Simulation summary

| formula | symmetry | case | functional | remark | result | lab value |
|---|---|---|---|---|---|---|
| orthorhombic TaNb₂Mo₃ | Cmmm, no. 65 | - | r²SCAN | - | volume 16.7 Å³/atom | - |
| gray tin (Sn) | - | - | r2SCAN+D3(BJ) | - | volume 34.8 Å³/atom | volume 34.19 Å³/atom (diffraction) |
| ThCr2Si2-type LaPd₂As₂ | - | - | AM05 | - | density of states within about 0.2 eV of the Fermi level 0.326 states/eV per atom | - |
| Mg6Al2N | Fm-3m | - | rev-vdW-DF2 | - | density of states within about 0.2 eV of the Fermi level 0.445 states/eV per atom | - |
| Ba2BeN2 | I4/mmm | - | LDA | doubtful | static permittivity 38.7 | - |
| tetragonal Ba₂IrZnN | P4/mmm, no. 123 | -1% strain applied along the [110] axis | HSE | without LO-TO splitting | top optical phonon 793 cm-1 | - |
| tetragonal Sr₄BiTe₂Br | I4/mmm, no. 139 | - | GAM | - | calculated smallest direct gap 1.114 eV | - |
| ZrNiGe half-Heusler | - | -1.5% (001) biaxial strain | GGA-PBEsol | - | energy relative to the unstrained cell 7.244 meV/atom; mean in-plane stress, positive in tension -4.708 GPa | - |
| monoclinic Nd₂O₃ | C2/m, no. 12 | - | HSE | - | calculated band gap 4.97 eV | Nd2O3 (P-3m1): band gap 4.4 eV (optical measurement) |
| trigonal SrSn₂Te₃ | P3̄m1, no. 164 | - | TM | - | mean electron mass 0.18 m_e | - |
| orthorhombic Al₅N₃PAs | Imm2, no. 44 | - | PET-OMAD-S (machine-learned potential) | - | shear modulus (Hill average) 54.84 GPa; Young's modulus (Hill average) 144.6 GPa; Poisson's ratio (Hill average) 0.319; Vickers hardness (empirical estimate) 8.282 GPa; longitudinal speed of sound in a polycrystal 7.864 km/s; transverse speed of sound in a polycrystal 4.057 km/s | - |
| AlB2-type TiB2 | P6/mmm | - | AM05 | - | volume 8.4 Å³/atom | volume 8.55 Å³/atom (diffraction) |
| orthorhombic Ca₂PdO₄ | Cmmm, no. 65 | - | HSE | - | volume 14.3 Å³/atom | - |
| trigonal ZrReSeTe₃ | P3m1, no. 156 | - | v2-sregTM | - | density of states within about 0.2 eV of the Fermi level 0.607 states/eV per atom | - |
| monoclinic Ba₃NF₃ | P2₁/m, no. 11 | - | r²SCAN | - | lowest optical phonon at the zone centre (negative if imaginary) 38.43 cm⁻¹ | - |
| trigonal Ti₃S₂Se₃Te | P3m1, no. 156 | - | r2SCAN+rVV10 | - | energy of formation -1.32 eV/atom | - |
| orthorhombic Co₉CuPd₂ | Immm, no. 71 | - | GAM | - | density of states within about 0.4 eV of the Fermi level 1.197 states/eV per atom; spin polarisation near the Fermi level -78.23 %; largest spin moment on one atom 1.962 μB | - |
| LaFeCo2 | R-3m | - | GGA-PBEsol | - | calculated band gap 0.00 eV | - |
| rhombohedral NaNbO₂ | R3m, no. 160 | - | r²SCAN | - | lattice constant a 2.949 Å; lattice constant c 17.51 Å; density 5.586 g/cm³; mean distance to the nearest neighbour 2.188 Å; mean distance from Na to its 6 nearest neighbours 2.343 Å | - |
| trigonal In₂Al₂PSb₃ | P3m1, no. 156 | - | optB88-vdW | - | volume 30.5 Å³/atom | - |
| orthorhombic TaPdIn | Cmcm, no. 63 | - | r²SCAN | - | electron-phonon coupling constant λ 0.305; electrons' mean free path at 300 K 7.057 nm | - |
| BeCdO2 | I-42d | at 4.5 GPa | r²SCAN | - | lowest optical phonon at the zone centre (negative if imaginary) 125.7 cm⁻¹; mean lattice thermal conductivity at 300 K 8.927 W/(m K); lattice thermal conductivity across the c axis at 300 K 9.206 W/(m K); lattice thermal conductivity along the c axis at 300 K 8.369 W/(m K); mean lattice thermal conductivity at 300 K with a single isotope of each element 9.145 W/(m K) | - |
| rhombohedral Zr₃O | R3̄c, no. 167 | with the lattice vectors of Zr₃N | GGA-PBEsol | doubtful | resistivity from phonons at 300 K (in the basal plane) 82.91 μΩ cm; resistivity from phonons at 300 K (along c) 37.30 μΩ cm; electron-phonon coupling constant λ 0.221; electrons' mean free path at 300 K 5.707 nm | - |
| orthorhombic ScGa₂N₃ | Imm2, no. 44 | - | GGA-PBEsol | - | bulk modulus 169 GPa | - |
| tetragonal AlN | P4₂/mnm, no. 136 | - | RS-DDH | - | calculated band gap 5.78 eV | AlN (wurtzite, P63mc): band gap 6.02 eV (298 K) |
| orthorhombic TaZr₃C₂N₂ | Cmmm, no. 65 | - | r2SCAN+SOC | - | density of states within about 0.2 eV of the Fermi level 0.282 states/eV per atom | - |
| ScRbO2 | R-3m | - | HSE | - | volume 14.7 Å³/atom | ScRbO2 (P63/mmc): volume 14.63 Å³/atom (diffraction) |
| monoclinic Rb₂Na₄Ag₂SO₃ | Pm, no. 6 | - | PBE0+SOC | - | volume 21.7 Å³/atom | - |
| PdAu2In | Fm-3m | - | PBEsol+DMFT | - | largest lasting moment of a d shell in the paramagnet 0.015 μB; largest instantaneous moment of a d shell 0.650 μB; mass enhancement of the quasiparticles 1.012 | - |
| orthorhombic Fr₂CuAgO₄ | Amm2, no. 38 | - | DD-r2SCANH | - | calculated smallest direct gap 4.250 eV | - |
| B19 MoIr | Pmma | -3% uniaxial strain along [001] | r²SCAN | - | density of states within about 0.2 eV of the Fermi level 0.620 states/eV per atom; mean Fermi velocity 6.191 10⁵ m/s; uniaxial stress, positive in tension -16.35 GPa | - |
| hexagonal AgCuSi | P6̄m2, no. 187 | - | LDA | doubtful: it includes the strain energy of another functional's geometry | energy of formation 0.16 eV/atom | - |